First-principles data

Zn<sub>3</sub>Pd<sub>2</sub>Ce (space group #191); PBEsol; lattice constant a: 5.233 Å; lattice constant c: 4.309 Å; density: 8.924 g/cm³; mean distance to the nearest neighbour: 2.689 Å [experimental value: a = 5.384, c = 4.277 Å (X-ray diffraction)]
C14 Os<sub>2</sub>Y; r2SCAN; lattice constant a: 5.272 Å; lattice constant c: 8.916 Å; density: 14.53 g/cm³; mean distance to the nearest neighbour: 2.769 Å; shortest distance from Y to its first shell of neighbours: 3.100 Å; longest distance from Y to its first shell of neighbours: 3.284 Å [experimental value: a = 5.307, c = 8.786 Å (MgZn2 type (C14))]
Ti2FeAuCo2Al2 (space group P-4m2), -0.75% biaxial strain in the (001) plane; PBEsol; lattice constant a: 3.980 Å; lattice constant c: 6.522 Å; density: 8.364 g/cm³; mean distance to the nearest neighbour: 2.521 Å; shortest distance from Al to its first shell of neighbours: 2.511 Å; longest distance from Al to its first shell of neighbours: 2.989 Å
Mn<sub>8</sub>Mg<sub>15</sub>Ba<sub>6</sub> (space group #225); PBE; lattice constant a: 14.62 Å
AuRuSc<sub>2</sub> (space group #225); r2SCAN; lattice constant a: 6.573 Å; density: 9.073 g/cm³; mean distance to the nearest neighbour: 2.846 Å
In<sub>2</sub>Au<sub>5</sub>Cu (space group #25), -1% biaxial strain in the (010) plane; r2SCAN; lattice constant a: 4.581 Å; lattice constant b: 6.111 Å; lattice constant c: 5.072 Å; density: 14.94 g/cm³; mean distance to the nearest neighbour: 2.839 Å; shortest distance from In to its first shell of neighbours: 2.843 Å
AlIn<sub>4</sub>N<sub>5</sub> (space group #8), -1% biaxial strain in the (001) plane; r2SCAN; lattice constant a: 11.31 Å; lattice constant b: 3.397 Å; lattice constant c: 8.468 Å; density: 6.460 g/cm³; mean distance to the nearest neighbour: 2.047 Å; shortest distance from In to its first shell of neighbours: 2.140 Å
Ni<sub>2</sub>Nb<sub>2</sub>GeSi (space group #26); r2SCAN; lattice constant a: 3.704 Å; lattice constant b: 7.119 Å; lattice constant c: 6.259 Å; density: 8.127 g/cm³; mean distance to the nearest neighbour: 2.422 Å
Cd2SSe (space group R-3m); r2SCAN; lattice constant a: 3.943 Å; lattice constant c: 19.32 Å; density: 6.433 g/cm³; mean distance to the nearest neighbour: 2.772 Å; shortest distance from Se to its first shell of neighbours: 2.822 Å; longest distance from Se to its first shell of neighbours: 2.822 Å
Nb<sub>2</sub>PtTe<sub>6</sub> (space group #12), at 2 GPa; r²SCAN+rVV10; lattice constant a: 13.33 Å; lattice constant b: 3.540 Å; lattice constant c: 11.04 Å; density: 8.148 g/cm³; mean distance to the nearest neighbour: 2.707 Å; mean distance from the Te site to its 3 nearest neighbours: 2.783 Å
PtIrRh<sub>6</sub> (space group #123); r2SCAN; lattice constant a: 3.827 Å; lattice constant c: 7.659 Å; density: 14.88 g/cm³; mean distance to the nearest neighbour: 2.689 Å
Co<sub>3</sub>CdRb<sub>4</sub>F<sub>12</sub> (space group #1); PBE+U; lattice constant a: 6.150 Å; lattice constant b: 6.160 Å; lattice constant c: 10.72 Å
Pt<sub>2</sub>Fe<sub>2</sub>Zr<sub>4</sub>SbAs<sub>3</sub> (space group #5), -1.5% biaxial strain in the (100) plane; r2SCAN; lattice constant a: 13.53 Å; lattice constant b: 6.003 Å; lattice constant c: 6.020 Å; density: 9.177 g/cm³; mean distance to the nearest neighbour: 2.548 Å; shortest distance from As to its first shell of neighbours: 2.523 Å
In5Ga3Se7S (space group P3m1), at 0.5 GPa; HSE06+D3; lattice constant a: 3.885 Å; lattice constant c: 33.25 Å; density: 5.228 g/cm³; mean distance to the nearest neighbour: 2.552 Å; shortest distance from In to its first shell of neighbours: 2.604 Å; longest distance from In to its first shell of neighbours: 2.774 Å
ZnIrLaCa (space group #38), -2.25% uniaxial strain along [001]; r2SCAN; lattice constant a: 4.168 Å; lattice constant b: 4.198 Å; lattice constant c: 11.12 Å; density: 7.448 g/cm³; mean distance to the nearest neighbour: 2.828 Å; shortest distance from Ca to its first shell of neighbours: 3.082 Å
Ni<sub>7</sub>Mn (space group #225); PBEsol; lattice constant a: 6.978 Å; density: 9.105 g/cm³; mean distance to the nearest neighbour: 2.467 Å; shortest distance from Mn to its first shell of neighbours: 2.467 Å; longest distance from Mn to its first shell of neighbours: 2.467 Å